Simulation summary

crystal  space group  system  theory  remark  result  experiment
CsRb$_3$Pd$_2$C$_4$  Cm, #8  -  PBEsol  -  B$_0$ 34 GPa  -
ZB indium monophosphide  -  -  PBE0@PBE  -  calculated lowest direct band-gap energy E$_{dir}$ 1.977 eV  band gap 1.34 eV (zincblende, 300 K, direct)
wurtzite CdSe  P63mc  -  GLLB-SC  -  hole effective mass (harmonic mean over directions) 0.258 m_0  hole mass 0.6 m_e
SrGaSnH  P3m1, #156  biaxial ε$_∥$ = +1.6%, (0001) plane  r²SCAN  without LO-TO splitting  highest-frequency Γ mode without LO–TO splitting 1262 cm⁻¹  -
NiCu2In  F-43m  on the lattice of NiCu2Al  PBEsol  -  magnetic moment 0.0 μB/atom  -
rhombohedral yttrium oxide fluoride  -  at a pressure of 10 GPa  PBEsol  -  cell volume per atom 12 Å3/atom  YOF (R-3m) at ambient pressure: volume 13.10 Å³/atom (diffraction)
AgMo  P4/nmm, #129  -  PBEsol  -  cell volume per atom 16 Å3/atom  -
AgRu3  I4/mmm  -  PET-OMat-S (machine-learned potential)  -  B$_0$ 240 GPa  -
rutile germanium oxide  -  biaxial ε$_∥$ = +1.5%, (001) plane  PBEsol  -  strain component in the direction normal to (001) -0.883 %  -
NiCu$_2$Pt  F$\bar{4}$3m, #216  -  EAM (force field)  doubtful: the cell is unstable against strain in DFT  elastic stiffness c11 151.6 GPa; elastic stiffness c12 156.6 GPa; elastic stiffness c44 97.87 GPa  -
Ba$_3$Li  Fm$\bar{3}$m, #225  -  PBEsol  -  polycrystalline shear wave velocity 0.987 km/s; θ$_D$ from the mean sound velocity 89.72 K  -
zinc-blende GaAs  F-43m  -4.5% biaxial strain in the (111) plane, other dimensions held  bond-order (force field)  -  strain energy 57.01 meV atom⁻¹; average in-plane normal stress (+ tensile, − compressive) -9.748 GPa  -
L12 Ni$_3$Ge  Pm$\bar{3}$m, #221  at a pressure of 8 GPa  PBE  -  average electron speed at the Fermi level 1.684 10⁵ m/s  -
rocksalt strontium monoselenide  Fm$\bar{3}$m, #225  applied [001]–[110] shear of +6.75%  GW (G0W0 from PBEsol)  -  calculated lowest direct band-gap energy E$_{dir}$ 3.885 eV  unstrained SrSe (NaCl structure, Fm-3m): smallest direct gap 4.47 eV (2 K, at X)
Al$_2$BP$_3$  I$\bar{4}$m2, #119  -  PBEsol  -  length of lattice vector a 3.593 angstrom; c 16.02 angstrom; crystal density 2.533 g/cc; mean distance to the closest neighbouring atom 2.200 angstrom  -
HgCdS2  R3m  on the lattice of HgZnS2  HSE06@PBE  -  calculated lowest direct band-gap energy E$_{dir}$ 1.305 eV  -
Ba$_3$SrO$_4$  Pm$\bar{3}$m, #221  -  rSCAN  -  calculated electronic band gap 2.4 eV  -
Zn$_3$HgSe$_4$  P$\bar{4}$3m, #215  -  HSE06  doubtful: it includes the strain energy of another functional's geometry  mixing energy relative to ZnSe and HgSe in the F$\bar{4}$3m structure 13.76 meV atom⁻¹  -
potassium bromoplatinite (K$_2$PtBr$_4$)  P4/mmm, #123  biaxial ε$_∥$ = -1%, (001) plane  HSE06@PBE  -  calculated electronic band gap 2.7 eV  -
RuRh  R-3m  -  PBE  -  density of states N(E) averaged over approximately E$_F$ ± 0.2 eV 1.075 states/eV per atom; average electron speed at the Fermi level 5.900 10⁵ m/s; free-carrier plasma energy averaged over all directions 9.082 eV; ω$_p$ (basal plane) 9.343 eV; Drude ħω_p (c-axis component) 8.535 eV; ρ × λ (directional average) 4.122 10⁻¹⁶ Ω m²  -
InAlN$_2$  R$\bar{3}$m, #166  -  PBEsol  -  length of lattice vector a 3.074 angstrom; c 15.25 angstrom; crystal density 6.778 g/cc; mean distance to the closest neighbouring atom 2.139 angstrom; smallest first-neighbour distance of nitrogen 2.091 angstrom; longest N bond length in the first coordination shell 2.283 angstrom  -
fcc iridium  -  at a pressure of 5 GPa  PBE  -  cell volume per atom 14 Å3/atom  Ir (Fm-3m) at ambient pressure: volume 14.15 Å³/atom (diffraction)
Ga$_2$Ge  I4/mcm, #140  -  SCAN  -  density of states N(E) averaged over approximately E$_F$ ± 0.2 eV 0.364 states/eV per atom  -
TaVWC2  R3m  on the lattice of HfVWC2  PBEsol  -  ab-plane electron-phonon resistivity at 300 K 55.59 μΩ cm; phonon-limited electrical resistivity ρ$_c$ at 300 K 36.62 μΩ cm; λ 1.288; electron mean free path (EMFP) at 300 K 1.916 nm  -